We ran r2SCAN+D4+SOC on In2Ga3As2Sb3 (Imm2) (remark: doubtful: it includes the strain energy of another functional's geometry) and found that its ΔH_f is -0.3 eV/atom. We ran vdW-DF3-opt2 on a substitutional Bi impurity at the Se site (Bi_Se) (next to 4 Cu) in Cu4TeSe5 (Pmmn, orthorhombic) (site fraction 1/20) (remark: doubtful: it includes the strain energy of another functional's geometry) and found that its substitution energy is 1.0 eV. We ran DFT-PBEsol on the Fe4CoPd2Ni(110) surface (P4mm, tetragonal) (5.6 Å thin film) and found that its mean density of states in a window of roughly ±0.2 eV centred on E_F is 0.822 states/eV per atom, its DOS spin polarization near E_F is -67.14 % and its maximum spin magnetic moment on a single atom is 3.180 μ_B. We ran DFT-r2SCAN on a neutral Sn-on-Zn antisite in CsKZnSn (P21/m) (32-atom cell) and found that its average nearest-neighbor outward relaxation at the defect site is 0.226 Å and its max. displacement of host atoms is 0.249 Å. When a substitutional Br impurity at the F site (Br_F) in B2 potassium fluoride (site fraction 1/16) is calculated with TM, the substitution energy is 3.0 eV. When the Sr2OTe(110) surface (Cmcm, orthorhombic) (4.1 Å thin film) is calculated with DFT-HSE06, the calculated electronic band gap is 2.6 eV. When a (001)-oriented slab of CoNi2 (~10 Å thick, outermost Ni replaced by Ru) is calculated with DFT-HSE06, the work function is 4.9 eV. When Ga2AlN2As (P3m1, trigonal) is calculated with DFT-PBEsol, the B_0 is 120 GPa. We ran HISS+SOC on the Cd3STe2(100) surface (Imm2, orthorhombic) (11.1 Å thin film) and found that its calculated minimum direct band gap is 2.343 eV. When the chalcopyrite Ga2AsSb(110) surface (6.3 Å thin film) is calculated with DFT-HSE06, the ionisation energy is 5.1 eV. We ran DFT-PBEsol on a neutral H interstitial in HfPdSn (P63mc) (36-atom cell, from the pure elements) and found that its energy of formation is 0.5 eV. We ran DFT-PBEsol on a neutral W antisite on the Zn site (W_Zn) in W2Ir3Zn (P4/mmm, tetragonal) (relative to the pure elements, supercell of 24 atoms) (remark: doubtful) and found that its energy of formation is 0.8 eV. When the Rh2CoAl(110) surface (Fm-3m, cubic) (4.2 Å thin film) is calculated with DFT-r2SCAN, the net magnetization is 0.8 μB/atom. As measured, CoPO4 (Pnma) has an ordered moment of 3.1 μB (for Co, neutron powder diffraction). We ran r2SCAN+rVV10 on cobalt(III) phosphate (Pnma, orthorhombic) (remark: not the ground state) and found that its maximum spin magnetic moment on a single atom is 3.030 μ_B. We ran r2SCAN+D3(BJ)-ATM on a neutral In-on-P antisite (next to 4 In) in In6AlP2As5 (Cm) (42-atom cell) (remark: doubtful: the moment doesn't fit the electron count, so bands are partly filled on this k-mesh) and found that its total spin magnetic moment of the cell is 1.094 μ_B and its maximum spin magnetic moment on a single atom is 0.151 μ_B. We ran HISS on the D022 MoNi3(100) surface (I4/mmm, tetragonal) (3.5 Å thin film) and found that its calculated electronic band gap is 0.0 eV.